DFT results

GeCo (Pm-3m), spins alternating (001) planes by DFT (PBEsol) -> DOS within ~0.4 eV of E_F 0.850 states/eV per atom, highest spin moment of any atom 0.583 μB
MgPb2S2Se (P3m1), on the lattice of MgCd2S2Se by revTPSS -> theoretical bandgap energy 0.40 eV
Nb1 O4 Ti1 (I-4m2, no. 119), +1.6% axial strain in the [110] direction by HSE06 hybrid DFT -> highest spin moment of any atom 0.614 μB
příbramite (copper antimony diselenide) (Pnma, no. 62) by DFT (PBE) -> atomic volume 24.6 Å³/atom
As1 Ga3 P1 Sb1 (P3m1, no. 156) by DFT (PBEsol) -> bulk modulus 65 GPa
14H-SiC (P3m1), +1% biaxial strain in the (0001) plane by PBE0@PBE -> theoretical bandgap energy 3.34 eV; vs measured: unstrained SiC (3C): band gap 2.3 eV (indirect; same value listed for 0 K and room temperature)
wurtzite magnesium oxide (P63mc, no. 186), +2% isotropic strain within the (11-20) plane by DFT (PBEsol) -> lowest zone-centre optic mode frequency (negative when imaginary) 178.0 cm^-1, ε_∞ (isotropic average) 3.028; vs measured: unstrained MgO (rocksalt, Fm-3m): electronic permittivity 2.95 (single crystal, 295 K, infrared reflectance)
Nb1 O6 Pb2 Sn1 (P4/mmm, no. 123) by SevenNet-l3i5 (machine-learned potential) -> atomic volume 14.0 Å³/atom